tetragonal TaAs [I4_1md, tetragonal], -2.25% biaxial strain in the (001) plane, other dimensions held; SevenNet-0+D3(BJ) (machine-learned potential) (remark: without LO-TO splitting); highest-frequency Γ mode without LO–TO splitting: 257 cm^-1 [experimental value: unstrained TaAs (non-centrosymmetric body-centred tetragonal, I41md): highest zone-centre phonon 260.9 cm⁻¹ (single crystal, 300 K, polarized Raman scattering)]
tetragonal AgCuSn [I4/mmm, tetragonal], -1.2% uniaxial strain along [110]; PET-OMAD-S (machine-learned potential); V/N: 17.6 A^3/atom
hexagonal SbI3 [P6_3, hexagonal], -2.4% uniaxial strain along [11-20]; r2SCAN+D3(BJ); harmonic average of the effective mass of holes over crystal directions: 3.280 m_0; ΔE vs. the undeformed cell: 1.259 meV atom⁻¹; tension-positive uniaxial stress: -0.389 GPa
SrCaSn2O6 [P4/mmm]; rigid-ion Morse (force field) (remark: without LO-TO splitting); highest-frequency Γ mode without LO–TO splitting: 783 cm^-1
L12 Ni3Si, on the lattice of Ni3Ge; r2SCAN (remark: doubtful); electronic density of states near the Fermi level (within about 0.2 eV): 0.485 states/eV per atom; near-EF spin polarization: -23.90 %
rhombohedral CoAg [R-3m, rhombohedral], at 6 GPa; MACE-MPA-0 (machine-learned potential); V/N: 14.1 A^3/atom
orthorhombic GaBAsSb [Pmm2, orthorhombic], +1.5% uniaxial strain along [100]; PBE; V/N: 21.3 A^3/atom
TiAl3-type TaGa3, +2% biaxial strain in the (001) plane, other dimensions held; PBEsol (remark: without LO-TO splitting); highest-frequency Γ mode without LO–TO splitting: 204 cm^-1